Computed values

Task: estimate the GFN1-xTB (tight binding) result for GaB₅N₃P₃ (space group P3m1, trigonal) (1.5 GPa).
Answer: V/N 10.1 A^3/atom

Q: What does DFT (PBE) give for Cr₂SiO₄ (space group Fddd, orthorhombic) (-1.5% uniaxial deformation along [001])?
A: The longest Si–neighbour distance in the first coordination sphere is 1.647 Å and the average Poisson strain is 0.792 %.

Task: estimate the PET-OMat-S (machine-learned potential) result for PdCoSi₄ (space group P4/mmm, tetragonal).
Answer: V/N 14.3 A^3/atom

Task: estimate the DFT-LDA result for MgCdSe2 (space group P63mc) (on the lattice of MgZnSe2).
Answer: calculated band-gap energy 1.46 eV

Q: What does DFT (PBE) give for NbTi₃O₈ (space group P4̄m2, tetragonal)?
A: The net spin moment is 0.07 μ_B/atom.

Task: estimate the DFT (PBE) result for AlGaInSb₃ (space group P3m1, trigonal) (remark: without LO-TO splitting).
Answer: ω_max(Γ) 302 cm^-1

Q: What does DFT (PBE) give for Mo (space group Im-3m) (at 9 GPa)?
A: The electronic DOS in a window of about ±0.2 eV centered on the Fermi energy is 0.620 states/eV per atom and the average electron speed at the Fermi level is 8.075 10⁵ m/s.

Q: What does HSE06@PBE give for BaFCl (space group P4/nmm, tetragonal) ((100) plane strained biaxially by -1.5%)?
A: The calculated band-gap energy is 6.81 eV.

Q: What does DFT (PBE) give for PbCl2-type SrF₂?
A: The total (electronic + ionic) dielectric constant is 11.9.
As measured, SrF2 (fluorite, Fm-3m) has a static permittivity of 6.5 (298 K).

Task: estimate the DFT-LDA result for ordered Ga₀.₆₂₅Al₀.₃₇₅Te (space group P3m1, trigonal).
Answer: calculated band-gap energy 0.22 eV

Q: What does PBE+D3(BJ) give for W3S5Se (space group Cm) (+3% biaxial strain in the (001) plane) (remark: doubtful)?
A: The total (electronic + ionic) dielectric constant is 12.7.

Q: What does DFT-LDA give for AlTlSe₂ (space group I4/mcm, tetragonal) ((100) plane strained biaxially by +2.25%)?
A: The V/N is 24.8 A^3/atom.

Q: What does rev-vdW-DF2 give for ordered WSe₁.₂₅Te₀.₇₅ (space group P3m1, trigonal) (in the unit cell of Pt₄Se₅Te₃)?
A: The average nearest-neighbor distance is 2.648 Å and the mean distance d_avg of the 6 nearest atoms from the W site is 2.658 Å.

Task: estimate the PBEsol+D3(BJ) result for BaSrAu10 (space group P6/mmm) (-1.6% uniaxial strain along [0001]) (remark: doubtful: it includes the strain energy of another functional's geometry).
Answer: strain energy per atom 1.417 meV/atom

Task: estimate the HSE06 hybrid DFT result for ordered MoS₁.₇₅Se₀.₂₅ (space group P3m1, trigonal) ((0001) plane strained biaxially by -1.5%).
Answer: calculated minimum vertical band gap 2.055 eV

Q: What does r2SCAN meta-GGA give for Na₂FBr (space group R3̄m, rhombohedral)?
A: The mean electronic dielectric constant ε∞ is 2.413.

Q: What does DFT (PBE) give for wurtzite AlN (space group P6₃mc, hexagonal) (+2% uniaxial deformation along [112̄0])?
A: The average Poisson strain is -0.499 %.

Q: What does r2SCAN meta-GGA give for akimotoite (MgSiO₃) (space group R3̄, rhombohedral) ((0001) plane strained biaxially by +3%) (remark: without LO-TO splitting)?
A: The ω_max(Γ) is 764 cm^-1.
As measured, unstrained MgSiO3 (R-3) has a highest zone-centre phonon of 802 cm⁻¹ (powder, 293 K, Raman spectroscopy).

Task: estimate the optB86b-vdW result for NiO₂ (space group Cmcm, orthorhombic).
Answer: electronic DOS in a window of about ±0.2 eV centered on the Fermi energy 0.590 states/eV per atom

Q: What does DFT (PBE) give for Ga₄NAs₃ (space group Cmmm, orthorhombic) (8 GPa)?
A: The calculated band-gap energy is 0.00 eV.

Q: What does revPBE give for HgMnBa₂S₄ (space group P4/mmm, tetragonal) (+1.5% [100]/[001] shear strain)?
A: The electronic DOS in a window of about ±0.2 eV centered on the Fermi energy is 0.229 states/eV per atom, the spin polarization around the Fermi energy is -71.68 % and the maximum atom-resolved spin moment is 3.905 Bohr magnetons.

Task: estimate the DFT (PBE) result for InAlAsBi (space group Pmm2, orthorhombic).
Answer: softest optical mode frequency at q = 0 (negative if unstable) 46.46 cm^-1

Q: What does vdW-DF-cx give for an atomically thin sheet of InSe (+1% in-plane biaxial strain)?
A: The ionization potential is 6.07 eV.

Task: estimate the DFT (PBE) result for PtK₂H₆ (space group Fm3̄m, cubic) ((110) plane strained biaxially by +2.4%, remaining dimensions unchanged).
Answer: average nearest-neighbor distance 1.935 Å, minimum distance from K to its nearest neighbors 2.925 Å and longest K–neighbour distance in the first coordination sphere 2.989 Å